Within RPBE, CsVBr3 [P63/mmc, No. 194] (+4.5% equibiaxial strain in (10-10)) (remark: not the ground state) is found to have a max. atomic spin moment ms of 2.511 μB. In experiments on unstrained CsVBr3 (P63/mmc), the ordered moment is 1.87 μB (for V, neutron diffraction).
Within PBE+U, Na2LiCr4O8 [Pmmn] is found to have a max. atomic spin moment ms of 2.850 μB.
CuAlCr2S6 [R3, No. 146] was studied in DFT-PBEsol, where its max. atomic spin moment ms equals 2.215 μB.
Within PBE+U, SrV2Nb2O9 [Aea2] is found to have a max. atomic spin moment ms of 1.860 μB.
HfTi2VO8 [Pm, No. 6] (+1.6% strain applied along the [100] axis) was studied in DFT-r2SCAN, where its max. atomic spin moment ms equals 0.785 μB, its strain-induced change in total energy equals 1.306 meV atom⁻¹ and its σ_uniaxial (tensile > 0) equals 2.501 GPa.
CaNiBO4 [Ccc2, No. 37] was studied in DFT-r2SCAN, where its max. atomic spin moment ms equals 1.850 μB.
Within DFT-PBE, MnNiAs [Pnma] is found to have a max. atomic spin moment ms of 3.300 μB.
Within DFT (LDA), Fe2Co2Pt [I4mm, No. 107] is found to have a max. atomic spin moment ms of 2.545 μB.
Within DFT-PBE, Na2SrV4 [Ima2, No. 46] is found to have a max. atomic spin moment ms of 1.110 μB.
Hf2TiNbO8 [P2/m] (on the lattice of Hf2TiVO8) was studied in DFT-PBE, where its max. atomic spin moment ms equals 0.251 μB.
Within DFT-PBEsol, RuAg [P-6m2, No. 187] (remark: doubtful) is found to have a max. atomic spin moment ms of 0.378 μB.
Within PBE+U, KMn4Fe3O12 [Im-3, No. 204] is found to have a max. atomic spin moment ms of 4.260 μB.
Within r2SCAN+rVV10, CoZnO2 [P1, No. 1] (cell parameters taken from MnZnO2) is found to have a max. atomic spin moment ms of 2.424 μB.
Within DFT-PBE, MnGa4 [Im-3m] (-1.2% biaxial strain in the (001) plane) is found to have a max. atomic spin moment ms of 1.331 μB. Experimentally, MnGa4 (Im-3m) has an ordered moment of 0.8 μB (for Mn, at 1.5 K, by neutron powder diffraction, on a polycrystal).
Sr5ScMn2O10 [I4/mmm, No. 139] was studied in DFT-r2SCAN, where its max. atomic spin moment ms equals 3.290 μB.
Y6CoBr10 [P-1, No. 2] was studied in DFT-PBE, where its max. atomic spin moment ms equals 0.151 μB.
Within DFT-PBEsol, Co2NiCu2 [P3m1, No. 156] (+0.75% strain applied along the [0001] axis) is found to have a max. atomic spin moment ms of 1.622 μB and a σ_uniaxial (tensile > 0) of 2.293 GPa.
Within PBE+D3(BJ), FeZnAsCl [Cm, No. 8] (+2.4% equibiaxial strain in (001)) is found to have a max. atomic spin moment ms of 3.186 μB, a strain-induced change in total energy of 4.865 meV atom⁻¹ and an average in-plane stress (tensile positive) of 1.530 GPa.
Within DFT-PBE, GdAuIn [P-62m, No. 189] is found to have a max. atomic spin moment ms of 6.788 μB.
Within DFT-PBE, Fe3Co2NiB2 [P21, No. 4] is found to have a max. atomic spin moment ms of 2.360 μB.
hexagonal Gd2O3 [P-3m1, No. 164] (+1% equibiaxial strain in (0001)) was studied in WC+U, where its max. atomic spin moment ms equals 6.995 μB.
Ba4ZrMn3O12 [R-3m, No. 166] was studied in PBE+U, where its max. atomic spin moment ms equals 3.030 μB.
RbV2O5 [Pmmn] was studied in DFT-HSE06, where its max. atomic spin moment ms equals 0.640 μB.
Within DFT-r2SCAN, MnZn4 [Im-3m] (remark: not the ground state) is found to have a max. atomic spin moment ms of 3.308 μB.
Within DFT-r2SCAN, KNaVF5 [Cmcm, No. 63] is found to have a max. atomic spin moment ms of 1.850 μB.
HfV2Sb3 [Cmcm, No. 63] was studied in DFT-PBE, where its max. atomic spin moment ms equals 0.490 μB.
CrRh3Pb3Sn2 [Fmmm, No. 69] was studied in DFT-PBE, where its max. atomic spin moment ms equals 3.120 μB.
CrFeO3 [R-3, No. 148] (+2.4% strain applied along the [0001] axis) was studied in DFT-PBE, where its max. atomic spin moment ms equals 3.757 μB, its strain-induced change in total energy equals 3.189 meV atom⁻¹ and its σ_uniaxial (tensile > 0) equals 4.381 GPa.
Within LAK, Li2MnV3O8 [R3m, No. 160] (pressure: 2 GPa, input structure: R3) is found to have a max. atomic spin moment ms of 4.261 μB and an enthalpy difference with respect to the R3m structure of 0.00 meV atom⁻¹.
Within PBE+U, RbCu2FeF6 [Fm-3m, No. 225] is found to have a max. atomic spin moment ms of 4.420 μB.
CrVO4 [P-421m, No. 113] (+2.4% equibiaxial strain in (100)) was studied in DFT-r2SCAN, where its max. atomic spin moment ms equals 2.647 μB. In the lab, unstrained CrVO4 (CrVO4 type, Cmcm) shows an ordered moment of 2.1 μB (for Cr, neutron diffraction).
NaMnO2 [P-1, No. 2] (+0.5% strain applied along the [001] axis) was studied in DFT-r2SCAN, where its max. atomic spin moment ms equals 3.220 μB. In the lab, unstrained NaMnO2 (P-1) shows an ordered moment of 2.92 μB (for Mn, neutron powder diffraction).